First-principles data

crystal & space group & functional & result & experiment \\
\hline
greenockite (CdS) & - & vdW-DF-cx & unit-cell parameter a 4.137 Å; lattice parameter c 6.733 Å & a = 4.135, c = 6.749 Å (wurtzite, 298 K) \\
double hexagonal close-packed La & - & revTPSS & unit-cell parameter a 3.710 Å; lattice parameter c 11.872 Å & a = 3.754 Å (hcp (A3), 293 K) \\
Te-I & - & r2SCAN meta-GGA & unit-cell parameter a 4.606 Å; lattice parameter c 5.911 Å & a = 4.45, c = 5.9 Å (hexagonal) \\
1T-CrTe$_2$ & - & r²SCAN+rVV10 & unit-cell parameter a 3.837 Å; lattice parameter c 6.116 Å & a = 3.796, c = 6.026 Å (1.6 K, neutron powder diffraction) \\
body-centered tetragonal NbO$_2$ & I4$_1$/a & SCAN & unit-cell parameter a 13.700 Å; lattice parameter c 5.994 Å & a = 13.71, c = 5.985 Å (tetragonal, superstructure cell of rutile type) \\
A15 SnV$_3$ & Pm-3n & r²SCANh & unit-cell parameter a 5.070 Å & a = 4.96 Å (beta-W type, polycrystal, X-ray diffraction) \\
type-II clathrate Na$_3$Si$_{17}$ & - & revPBE+D3 & unit-cell parameter a 14.560 Å & a = 14.712 Å (clathrate-II, 300 K, synchrotron powder XRD) \\
bcc Cs & - & PBE0 & unit-cell parameter a 6.250 Å & a = 6.14 Å (bcc, 263 K) \\